r²SCAN predicts that ZrSi₂O₆ (C2/c) (remark: without LO-TO splitting) has an ω_max(Γ) of 1109 cm-1.
r2SCAN+U predicts that KGdW₂O₈ (C2/c) (remark: without LO-TO splitting) has an ω_max(Γ) of 937 cm-1.
r²SCAN predicts that AgZn(SeO₄)₂ (C2/m) (remark: without LO-TO splitting) has an ω_max(Γ) of 909 cm-1.
r2SCAN0 predicts that LiDyO₂ (Pnma) (remark: without LO-TO splitting) has an ω_max(Γ) of 700 cm-1.
r2SCAN+U predicts that Pr2CuFeO6 (P21/c) (remark: without LO-TO splitting) has an ω_max(Γ) of 604 cm-1.
HSE gives Ba3W2O9 (C2/c) (remark: without LO-TO splitting) an ω_max(Γ) of 904 cm-1.
r2SCANh gives kesterite-type Ag₂ZnGeS₄ (remark: without LO-TO splitting) an ω_max(Γ) of 383 cm-1.
r2SCAN+U predicts that FeTiO₃ (Cc) (remark: without LO-TO splitting) has an ω_max(Γ) of 757 cm-1. Measurements on FeTiO3 (ilmenite, R-3) find a highest zone-centre phonon of 681.7 cm⁻¹ (300 K, Raman spectroscopy).
r2SCANh gives Ti2SnO6 (P-31m) (remark: without LO-TO splitting) an ω_max(Γ) of 761 cm-1.
r2SCANh gives Sr₂Ta₂O₇ (Cmcm) (remark: without LO-TO splitting) an ω_max(Γ) of 892 cm-1.
r²SCAN gives Zn₂SiO₄-II (remark: without LO-TO splitting) an ω_max(Γ) of 926 cm-1.
r²SCAN predicts that Sr₂Ti₃O₈ (C2/m) (remark: without LO-TO splitting) has an ω_max(Γ) of 694 cm-1.
B3LYP predicts that Ga₃AlN₄ (Cm) (remark: without LO-TO splitting) has an ω_max(Γ) of 706 cm-1.
r2SCANh predicts that m-HfO₂ (remark: without LO-TO splitting) has an ω_max(Γ) of 780 cm-1. Experimentally, it has a highest zone-centre phonon of 773 cm⁻¹ (Raman scattering).
r2SCAN+U predicts that Cu₃TiO₄ (P2/m) (remark: without LO-TO splitting) has an ω_max(Γ) of 780 cm-1.
r2SCANh predicts that Ag₂CdO₄ (I4₁/amd) (remark: without LO-TO splitting) has an ω_max(Γ) of 626 cm-1.
HSE predicts that KSnIO6 (P312) (remark: without LO-TO splitting) has an ω_max(Γ) of 716 cm-1.
r2SCAN+U gives CaV₃O₈ (P2₁/m) (remark: without LO-TO splitting) an ω_max(Γ) of 963 cm-1.
r2SCANh gives pyrochlore Nd₂Sn₂O₇ (remark: without LO-TO splitting) an ω_max(Γ) of 725 cm-1. As measured, it has a highest zone-centre phonon of 720 cm⁻¹ (Raman).
r2SCAN+rVV10 predicts that Mg₃ZnTe₄ (P4̄3m) (remark: without LO-TO splitting) has an ω_max(Γ) of 279 cm-1.
r²SCAN gives ScInSe₂ (R3̄m) (remark: without LO-TO splitting) an ω_max(Γ) of 270 cm-1.
HSE predicts that orthorhombic CaHfO3 (Pnma) (remark: without LO-TO splitting) has an ω_max(Γ) of 798 cm-1.
r2SCANh predicts that LuTa₇O₁₉ (P6̄c2) (remark: without LO-TO splitting) has an ω_max(Γ) of 1008 cm-1.
r2SCAN0 predicts that Mg2CdO3 (P-3m1) (remark: without LO-TO splitting) has an ω_max(Γ) of 629 cm-1.